## zinc-blende cadmium selenide, -1% uniaxial strain along [110]
PBE0 results
computed direct band gap: 2.012 eV
experiment: unstrained CdSe (zinc blende, F-43m): band gap 1.71 eV

## zinc-blende germanium carbide (space group F$\bar{4}$3m), +1% biaxial strain in the (001) plane
MACE-MPA-0 (machine-learned potential) results
cell volume per atom: 12.5 Å3/atom

## monoclinic CrKAs$_2$S$_7$ (space group C2), +2.4% biaxial strain in the (001) plane
GGA-PBEsol results
a: 9.072 Å
lattice parameter b: 10.03 Å
lattice constant c: 6.262 Å
ρ: 2.746 g/cc
⟨d$_{NN}$⟩: 2.311 Å
minimum distance from S to its nearest neighbors: 2.174 Å

## α-quartz silica, +1% biaxial strain in the (0001) plane
HSE06@PBE results
computed direct band gap: 7.944 eV
experiment: unstrained SiO2 (P42/mnm): optical gap 8.75 eV (single crystal, 290 K, optical absorption threshold)